Calculated properties

compound  space group  experimental value  theory  average volume per atom [Å³/atom]
tetragonal Co<sub>2</sub>RhPt<sub>2</sub>  I4/mmm  -  r2SCAN  13.5
monoclinic Ta<sub>2</sub>MoO<sub>6</sub>  C2/m  -  r2SCAN+U  13.3
triclinic FeAsO<sub>4</sub>  P-1  FeAsO4 (P21/c): volume = 12.36 Å³/atom (diffraction)  r2SCAN+U+rVV10  13.0
TbScFe2Si4  P21/m  -  r2SCAN  15.5
cubic Ag<sub>2</sub>O  Pn-3m  volume = 17.98 Å³/atom (diffraction)  r2SCAN  17.9
orthorhombic LaYAl<sub>2</sub>O<sub>6</sub>  Pmn2<sub>1</sub>  -  HSE06  10.5
CsKCa6Si2As2  R3m  -  r2SCAN  33.8
SrIr4Zn8  I4/mmm  -  r2SCAN  15.9
La2PdGa  Pmma  -  r2SCAN  26.8
orthorhombic Li<sub>3</sub>Ba<sub>2</sub>AgTe<sub>4</sub>  Pmc2<sub>1</sub>  -  r2SCAN+rVV10  29.0
rhombohedral MgSiF<sub>6</sub>  R-3  -  r2SCAN  11.1
trigonal Ni<sub>6</sub>Al<sub>2</sub>O<sub>9</sub>  P-31m  -  r2SCAN+U  9.2
tetragonal AgCuMgSiTe<sub>4</sub>  I-4  -  HSE06  29.6
Pd4Sn  I4/m  -  r2SCAN  15.8
trigonal KBiTeO<sub>6</sub>  P312  -  r2SCAN  16.7
orthorhombic MoPt<sub>3</sub>  Pmmn  -  r2SCAN  15.2